Simulation summary

- cubic Fe$_2$MoAl in No. 225: DFT-r2SCAN largest atomic moment 2.23 μB, magnetisation 0.00 T, size of the spin polarisation at Fermi level 0.00 %, lead of parallel spins over the best other order -266 meV per magnetic atom
- hexagonal LaAl$_{12}$O$_{19}$ in No. 186: DFT-r2SCAN (remark: the magnetic order is undecided) largest atomic moment 0.33 μB, magnetisation 0.03 T, size of the spin polarisation at Fermi level 80 %, lead of parallel spins over the best other order -1 meV per magnetic atom
- orthorhombic manganese tetraboride in No. 58: DFT-r2SCAN largest atomic moment 0.74 μB, magnetisation 0.00 T, size of the spin polarisation at Fermi level 0.00 %, lead of parallel spins over the best other order -15 meV per magnetic atom
- hexagonal Sr$_5$V$_3$O$_{13}$ in No. 176: r2SCAN+rVV10 largest atomic moment 0.89 μB, magnetisation 0.00 T, lead of parallel spins over the best other order -5 meV per magnetic atom
- Ba24CrSi7O40 in I-4m2: DFT-r2SCAN (remark: the magnetic order is undecided) largest atomic moment 1.46 μB, magnetisation 0.02 T, lead of parallel spins over the best other order 0.0 meV per magnetic atom
- tetragonal Fe$_4$Pt in No. 87: DFT-r2SCAN largest atomic moment 2.97 μB, magnetisation 2.20 T, size of the spin polarisation at Fermi level 54 %, lead of parallel spins over the best other order 126 meV per magnetic atom
- monoclinic Zr$_2$CoGe$_2$ in No. 12: DFT-r2SCAN largest atomic moment 1.09 μB, magnetisation 0.00 T, size of the spin polarisation at Fermi level 0.00 %, lead of parallel spins over the best other order -17 meV per magnetic atom
- Ti2VO5 in Cmcm: DFT-r2SCAN largest atomic moment 1.73 μB, magnetisation 0.00 T, size of the spin polarisation at Fermi level 0.00 %, lead of parallel spins over the best other order -5 meV per magnetic atom
- tetragonal chromium(III) tantalate in No. 109: DFT-HSE06 (remark: the magnetic order is undecided) largest atomic moment 2.46 μB, magnetisation 0.00 T, lead of parallel spins over the best other order -1 meV per magnetic atom
- Mn3Co8Si5 in Pm-3m: DFT-r2SCAN largest atomic moment 3.19 μB, magnetisation 1.15 T, size of the spin polarisation at Fermi level 100 %, lead of parallel spins over the best other order 90 meV per magnetic atom
- hexagonal CeNi$_3$Zn$_2$ in No. 191: DFT-r2SCAN (remark: the magnetic order is undecided) largest atomic moment 0.86 μB, magnetisation 0.00 T, size of the spin polarisation at Fermi level 0.00 %
- monoclinic WGa$_{31}$Sb$_8$As$_{24}$ in No. 8: r2SCAN+rVV10 largest atomic moment 1.39 μB, magnetisation 0.02 T
- cubic Y$_{27}$BN$_{26}$ in No. 225: r2SCANh (remark: the magnetic order is undecided) largest atomic moment 1.04 μB, magnetisation 0.03 T
- tetragonal NbBe$_8$Sn$_7$As$_{16}$ in No. 82: r2SCANh largest atomic moment 0.61 μB, magnetisation 0.02 T
- cubic Ca$_7$ScF$_{16}$ in No. 225: PBE0 (remark: the magnetic order is undecided) largest atomic moment 0.67 μB, magnetisation 0.04 T, lead of parallel spins over the best other order 0.0 meV per magnetic atom
- tetragonal LaMnSi in No. 129: DFT-PBEsol largest atomic moment 1.75 μB, magnetisation 0.35 T, size of the spin polarisation at Fermi level 71 %, lead of parallel spins over the best other order 11 meV per magnetic atom [experiment: ordered moment 3.27 μB (powder, for Mn, 1.4 K, neutron diffraction), saturation moment per atom 0.08 μB (PbFCl type)]
- monoclinic Lu$_6$In$_5$CrO$_{18}$ in No. 8: r2SCANh (remark: the magnetic order is undecided) largest atomic moment 2.39 μB, magnetisation 0.09 T, lead of parallel spins over the best other order 0.0 meV per magnetic atom
- triclinic Co$_8$(PO$_4$)$_4$BrF$_3$ in No. 1: r2SCAN+U (remark: the magnetic order is undecided) largest atomic moment 2.66 μB, magnetisation 0.00 T, lead of parallel spins over the best other order -7 meV per magnetic atom
- tetragonal Zr$_4$CoNi in No. 97: DFT-r2SCAN largest atomic moment 0.68 μB, magnetisation 0.00 T, size of the spin polarisation at Fermi level 0.00 %, lead of parallel spins over the best other order -8 meV per magnetic atom
- orthorhombic Sr$_4$Mn$_3$O$_{10}$ in No. 64: r2SCAN+U largest atomic moment 2.53 μB, magnetisation 0.00 T, lead of parallel spins over the best other order -23 meV per magnetic atom
- cubic Na$_{15}$Pb$_4$ in No. 220: DFT-r2SCAN (remark: the magnetic order is undecided) largest atomic moment 0.08 μB, magnetisation 0.01 T, size of the spin polarisation at Fermi level 36 %, lead of parallel spins over the best other order 1 meV per magnetic atom
- tetragonal Cu$_{24}$CoSn$_4$W$_3$S$_{32}$ in No. 121: DFT-r2SCAN largest atomic moment 1.63 μB, magnetisation 0.00 T, size of the spin polarisation at Fermi level 0.00 %, lead of parallel spins over the best other order -8 meV per magnetic atom
- A15 trivanadium silicide in No. 223: DFT-r2SCAN (remark: the magnetic order is undecided) largest atomic moment 0.18 μB, magnetisation 0.17 T, size of the spin polarisation at Fermi level 32 %, lead of parallel spins over the best other order 4 meV per magnetic atom
- FeCu3Al4 in P4/mmm: DFT-r2SCAN largest atomic moment 0.94 μB, magnetisation 0.00 T, size of the spin polarisation at Fermi level 0.00 %, lead of parallel spins over the best other order -17 meV per magnetic atom